- Mn6ZrGe6 in P6/mmm: DFT-r2SCAN field gradient Vzz (Zr) -1.38 ×10²¹ V/m², field gradient's asymmetry (Zr) 0.00, quadrupole coupling size (Zr) 5.86 MHz, highest NQR line (Zr) 1.76 MHz, field gradient Vzz (Mn) -4.78 ×10²¹ V/m², field gradient's asymmetry (Mn) 0.38
- Ti2ZnSrO6 in C2/c: DFT-r2SCAN field gradient Vzz (Sr) 9.37 ×10²¹ V/m², field gradient's asymmetry (Sr) 0.22, quadrupole coupling size (Sr) 69.1 MHz, highest NQR line (Sr) 11.5 MHz, field gradient Vzz (Zn) -5.08 ×10²¹ V/m², field gradient's asymmetry (Zn) 0.44
- CePbLiBr6 in P-31c: r2SCAN+U field gradient Vzz (Br) 13.6 ×10²¹ V/m², field gradient's asymmetry (Br) 0.75, quadrupole coupling size (Br) 102 MHz, highest NQR line (Br) 55.4 MHz
- C20H14Cl2 in P2_1/c: r2SCAN+rVV10 field gradient Vzz (Cl) 34.3 ×10²¹ V/m², field gradient's asymmetry (Cl) 0.10, quadrupole coupling size (Cl) 67.7 MHz, highest NQR line (Cl) 33.9 MHz
- SnGa3Zn4Ba2 in P-4m2: DFT-r2SCAN field gradient Vzz (Ba) 3.79 ×10²¹ V/m², field gradient's asymmetry (Ba) 0.41, quadrupole coupling size (Ba) 21.6 MHz, highest NQR line (Ba) 11.1 MHz, field gradient Vzz (Sn) -15.5 ×10²¹ V/m², field gradient's asymmetry (Sn) 0.00
- CaLi4P2 in R-3m: DFT-r2SCAN field gradient Vzz (Ca) -0.61 ×10²¹ V/m², field gradient's asymmetry (Ca) 0.00, quadrupole coupling size (Ca) 0.602 MHz, highest NQR line (Ca) 0.129 MHz, field gradient Vzz (P) 1.41 ×10²¹ V/m², field gradient's asymmetry (P) 0.00
- MnKP4O12 in C2/m: r2SCAN+U field gradient Vzz (K) -0.76 ×10²¹ V/m², field gradient's asymmetry (K) 0.66, quadrupole coupling size (K) 1.11 MHz, highest NQR line (K) 0.593 MHz, field gradient Vzz (Mn) -4.84 ×10²¹ V/m², field gradient's asymmetry (Mn) 0.08
- CoAgCaCl5 in C2/c: r2SCAN+U+rVV10 field gradient Vzz (Ag) 8.64 ×10²¹ V/m², field gradient's asymmetry (Ag) 0.79, field gradient Vzz (Ca) 1.97 ×10²¹ V/m², field gradient's asymmetry (Ca) 0.73, quadrupole coupling size (Ca) 1.95 MHz, highest NQR line (Ca) 0.393 MHz
- Cr4Sc2Si3C3 in C2/c: DFT-r2SCAN field gradient Vzz (Sc) -0.84 ×10²¹ V/m², field gradient's asymmetry (Sc) 0.25, quadrupole coupling size (Sc) 4.47 MHz, highest NQR line (Sc) 0.952 MHz
- vanadia (V2O5) in Fdd2: DFT-r2SCAN field gradient Vzz (V) -2.70 ×10²¹ V/m², field gradient's asymmetry (V) 0.35, quadrupole coupling size (V) 3.40 MHz, highest NQR line (V) 0.718 MHz [observed: V2O5 (Pmmn): field gradient asymmetry = 0.04 (for V, by nuclear magnetic resonance, on a single crystal), quadrupole coupling = 0.805 MHz (for V, for ⁵¹V, by nuclear magnetic resonance, on a single crystal)]
- ThAgCsSe3 in Cmcm: r2SCAN+rVV10 field gradient Vzz (Th) 11.8 ×10²¹ V/m², field gradient's asymmetry (Th) 0.92, quadrupole coupling size (Th) 891 MHz, highest NQR line (Th) 239 MHz
- AmCuBaS3 in Cmcm: DFT-r2SCAN field gradient Vzz (Ba) 1.79 ×10²¹ V/m², field gradient's asymmetry (Ba) 0.74, quadrupole coupling size (Ba) 10.2 MHz, highest NQR line (Ba) 5.54 MHz, field gradient Vzz (Cu) -1.85 ×10²¹ V/m², field gradient's asymmetry (Cu) 0.33